First-principles data

[PET-OMAD-S (machine-learned potential)] zinc-blende aluminum monophosphide, -1.5% (001) biaxial strain: cell volume per atom = 20.2 Å³/atom
[PET-OMAD-S (machine-learned potential)] ordered Ga0.5Al0.5P (P-4m2): modulus of rigidity (Hill average) = 43.53 GPa, Young's modulus E in the Hill approximation = 110.7 GPa, elastic stiffness c11 = 147.6 GPa, elastic stiffness c12 = 32.63 GPa, elastic stiffness c13 = 60.88 GPa, elastic stiffness c33 = 120.3 GPa
[PBEsol+SOC] GaAlN2 (R3m), at 1.5 GPa: CBM effective mass = 0.23 m_e
[PET-OMAD-S (machine-learned potential)] Ga2PN (P-4m2): cell volume per atom = 15.4 Å³/atom
[DFT (PBE)] rock-salt lead monoselenide, at a pressure of 2 GPa: modulus of rigidity (Hill average) = 29.64 GPa, Young's modulus E in the Hill approximation = 75.51 GPa, elastic stiffness c11 = 139.0 GPa, elastic stiffness c12 = 13.98 GPa, elastic stiffness c44 = 17.05 GPa [observed: PbSe (Fm-3m) at ambient pressure: shear modulus = 26.2 GPa (isotropic average of measured elastic constants), Young's modulus = 64.3 GPa (polycrystal, PECS sintered, resonant ultrasound spectroscopy), C11 = 123.7 GPa (300 K), C44 = 15.91 GPa (298 K); PbSe (rock salt, Fm-3m) at ambient pressure: C12 = 19.3 GPa (298 K)]
[DFT (LDA)] zinc-blende CdTe (F-43m), +0.5% biaxial strain in the (001) plane: calculated direct gap E_g,dir = 0.562 eV [observed: unstrained CdTe (zincblende, F-43m): band gap = 1.43 eV (298 K)]
[MS2] KCaF3 (Pm-3m): calculated direct gap E_g,dir = 6.838 eV [observed: KCaF3 (Pnma): band gap = 10.86 eV]
[DFT (PBEsol)] VTaNbC3 (I4mm): average DOS within approximately ±0.2 eV of the Fermi level = 0.419 states/eV per atom, modulus of rigidity (Hill average) = 216.2 GPa, Young's modulus E in the Hill approximation = 529.2 GPa, elastic stiffness c11 = 619.7 GPa, elastic stiffness c12 = 244.6 GPa, elastic stiffness c13 = 123.6 GPa